Calculated properties

[rev-vdW-DF2] orthorhombic RuCuBC (#38), (010) slab, 7.0 Å thick layer: electron work function = 5.09 eV
[GGA-PBEsol] hexagonal tungstia (#191), (11-20) slab, 5.0 Å thick layer: electron work function = 5.71 eV [observed: WO3 (P21/c): work function = 6.8 eV (photoemission spectroscopy)]
[optB88-vdW] orthorhombic HfTiVN3 (#44), (010) slab, 6.5 Å thick layer: electron work function = 2.97 eV
[GGA-PBE] orthorhombic ordered PtGe0.5Si0.5 (#26), (010) slab, 6.0 Å thick layer: electron work function = 4.66 eV
[BLYP] rhombohedral Ti3N2 (#167), (0001) slab, 7.2 Å thick layer: electron work function = 4.27 eV
[PW91] rhombohedral RuIr (#166), (11-20) slab, 6.8 Å thick layer: electron work function = 4.30 eV
[DFT-LDA] trigonal W2Mo (#164), (10-10) slab, 3.9 Å thick layer: electron work function = 4.09 eV
[GGA-PBEsol] rhombohedral ordered Zr0.5Ti0.5N (#166), (10-10) slab, 4.5 Å thick layer: electron work function = 3.95 eV
[GGA-PBE] Pt2Mo-type VNi2, (001) slab, 7.5 Å thick layer: electron work function = 4.90 eV
[optB88-vdW] orthorhombic MnFeNi2 (#47), (110) slab, 6.3 Å thick layer: electron work function = 4.49 eV
[GGA-PBEsol] MoSe2 (molybdenum(IV) selenide), molybdenum-site vanadium in a sheet, 14.3% V-doped: electron work function = 5.41 eV
[PBE+D3(BJ)] NaBi3 (P63/mmc), (0001) surface, 11.2 Å film: electron work function = 3.63 eV
[optB88-vdW] orthorhombic Ti2Ni2GeSi (#31), (100) slab, 5.5 Å thick layer: electron work function = 4.41 eV
[GGA-PBE] orthorhombic WMoC (#18), (010) slab, 7.8 Å thick layer: electron work function = 3.82 eV
[GGA-PBE] ZrTe (P-6m2), (11-20) surface, 3.8 Å film: electron work function = 4.19 eV
[RPBE] hexagonal SrPtAs (#194), (11-20) slab, 6.3 Å thick layer: electron work function = 3.22 eV
[GGA-PBEsol] h-TiAl2, (010) slab, 6.1 Å thick layer: electron work function = 4.31 eV
[GGA-PBE] CuO (P42/mmc), (101) surface, 7.7 Å film: electron work function = 5.39 eV [observed: CuO (C2/c): work function = 5.34 eV (photoelectric threshold of semiconductor, surface possibly not fully clean)]
[GGA-PBE] orthorhombic ZrTi2N3 (#71), (010) slab, 8.7 Å thick layer: electron work function = 2.62 eV
[DFT-LDA] hcp elemental cadmium, (0001) slab, 10.6 Å thick layer (remark: doubtful: the k-mesh, or the interpolation on it, may be too coarse): electron work function = 4.03 eV [observed: Cd (hexagonal close packed, P63/mmc): work function = 4.22 eV]
[WC] Hf2NiCu (Amm2), (010) surface, 9.7 Å film: electron work function = 3.77 eV
[GGA-PBE] trigonal CoCuSbAs (#156), (11-20) slab, 3.8 Å thick layer: electron work function = 4.30 eV
[DFT-LDA] orthorhombic PdNiSi2 (#31), (100) slab, 11.9 Å thick layer: electron work function = 4.92 eV
[GGA-PBEsol] Au2CuSn3 (P-3m1), (10-10) surface, 11.1 Å film: electron work function = 4.39 eV
[GGA-PBEsol] MnP-type PdSi (Pnma), (100) surface, 5.6 Å film: electron work function = 4.89 eV
[GGA-PBEsol] dhcp cobalt metal (#194), (0001) slab, 9.9 Å thick layer: electron work function = 5.08 eV [observed: Co (hcp, P63/mmc): work function = 5.1 eV ((0001) face, 300 K, photoemission)]
[GGA-PBE] orthorhombic TaNb2CN2 (#44), (010) slab, 8.8 Å thick layer: electron work function = 3.07 eV
[GGA-PBEsol] Cu (copper), (001) film, approximately 7 Å thick, with Ru on the outermost Cu sites: electron work function = 5.38 eV
[r²SCAN] orthorhombic NbW (#65), (010) slab, 20.5 Å thick layer: electron work function = 4.67 eV
[GGA-PBE] ZrSnTi2Se8, sheet: electron work function = 5.52 eV
[DFT-LDA] orthorhombic HfTaSi (#69), (110) slab, 6.7 Å thick layer: electron work function = 3.94 eV
[GGA-PBEsol] hexagonal Zr2AlN (#194), (10-10) slab, 11.2 Å thick layer: electron work function = 3.88 eV